{"compound": "BaSrNiSbO6", "space_group": "F-43m", "system": "-2% biaxial strain in the (001) plane", "method": "r2SCAN", "cell volume per atom [Å³ per atom]": 12.2}
{"compound": "TiAu₅As", "space_group": "P4/mmm", "method": "r2SCAN", "cell volume per atom [Å³ per atom]": 18.6}
{"compound": "TiNi2Zn3", "space_group": "P4/mmm", "method": "r2SCAN", "cell volume per atom [Å³ per atom]": 12.8}
{"compound": "CuSb", "space_group": "P2₁/m", "system": "at 2 GPa", "method": "r2SCAN", "cell volume per atom [Å³ per atom]": 18.3}
{"compound": "Mg₄Nb₂O₉", "space_group": "P6₃/m", "method": "PBEsol", "cell volume per atom [Å³ per atom]": 11.1, "measured": "Mg4Nb2O9 (P-3c1): volume 10.79 Å³/atom (diffraction)"}
{"compound": "Sc₃SnO₂", "space_group": "P6₃/mmc", "method": "PBEsol", "cell volume per atom [Å³ per atom]": 14.3}
{"compound": "TaMoSi2C4", "space_group": "P3m1", "method": "PBEsol", "cell volume per atom [Å³ per atom]": 11.8}
{"compound": "NbCuAl", "space_group": "Imma", "method": "PBEsol", "cell volume per atom [Å³ per atom]": 14.3}
{"compound": "Ag₅Se₂Cl", "space_group": "C2/m", "system": "+1.6% biaxial strain in the (001) plane", "method": "PBEsol", "remark": "doubtful: it relaxed to a cell whose proportions differ from the given one's by over 8%", "cell volume per atom [Å³ per atom]": 20.3}
{"compound": "Gd₃Ag₃Si₂Ge", "space_group": "P6̄2m", "method": "r2SCAN", "cell volume per atom [Å³ per atom]": 20.7}
{"compound": "BaPdPO₆", "space_group": "P312", "method": "HSE06", "cell volume per atom [Å³ per atom]": 13.4}
{"compound": "Cd₄ZnSe₅", "space_group": "I4̄", "system": "-1.2% biaxial strain in the (001) plane", "method": "PBEsol", "cell volume per atom [Å³ per atom]": 26.7}